Calculated properties

[DFT (LDA)] SnSi4Ge2C (Pm), +2% equibiaxial strain in (001): volume per atom = 19.2 Å³/atom
[r2SCAN+rVV10] AlNi3 (Fm-3m): volume per atom = 10.9 Å³/atom
[DFT-r2SCAN] SrBa2O3 (P-3m1): volume per atom = 19.9 Å³/atom
[SCAN+rVV10] Pd3PtW2 (Pmm2): volume per atom = 14.6 Å³/atom
[DFT-PBEsol] Cu7Al (Fm-3m): volume per atom = 11.7 Å³/atom
[PET-OMAD-S (machine-learned potential)] Ga2InRu6Nb3 (Immm): volume per atom = 14.8 Å³/atom
[DFT-PBEsol] LuO2 (C2/m): volume per atom = 12.0 Å³/atom
[DFT-PBEsol] BaCaN4 (C2), -3% biaxial strain in the (001) plane: volume per atom = 14.6 Å³/atom
[DFT-r2SCAN] HgZn3S2Se2 (Amm2): volume per atom = 22.6 Å³/atom
[optB86b-vdW] 1T-NbTe2 (P-3m1), at 0.5 GPa: volume per atom = 26.1 Å³/atom; vs experimental value: NbTe2 (C2/m) at ambient pressure: volume = 26.20 Å³/atom (diffraction)
[r2SCAN+rVV10] SnCdSeTe (Pmc21): volume per atom = 27.9 Å³/atom
[DFT-r2SCAN] AgNaC2 (P4/mmm): volume per atom = 18.4 Å³/atom
[HSE12] V6B3C (Amm2): volume per atom = 9.3 Å³/atom
[SevenNet-0 (machine-learned potential)] Nb3Ru4Al (I4/mmm): volume per atom = 15.5 Å³/atom
[HISS] Cu2HgSnS2Te2 (Fmm2): volume per atom = 25.5 Å³/atom
[HSE12s] Ga4BP4Sb (R3m), at 3 GPa: volume per atom = 19.5 Å³/atom
[DFT-PBEsol] Cd3BeSe4 (R3m): volume per atom = 25.2 Å³/atom
[DFT-r2SCAN] CuAcF6 (C2/m), at p = 5 GPa: volume per atom = 12.2 Å³/atom
[DFT-HSE06] Zr3MgN (Pmmm), uniaxial strain ε = -2.4% along [100]: volume per atom = 18.7 Å³/atom
[DFT-HSE06] SnCoCuAu (P3m1), at p = 5 GPa: volume per atom = 16.4 Å³/atom
[r2SCAN+rVV10] WRhPtNi (I-4m2): volume per atom = 13.6 Å³/atom
[PET-OMat-S (machine-learned potential)] CrRh4 (I4/m): volume per atom = 13.7 Å³/atom
[MACE-MPA-0 (machine-learned potential)] Z phase (CrTaN), +0.5% equibiaxial strain in (100): volume per atom = 11.2 Å³/atom
[PET-OMAD-S (machine-learned potential)] AlAgAu5 (P4/mmm): volume per atom = 17.3 Å³/atom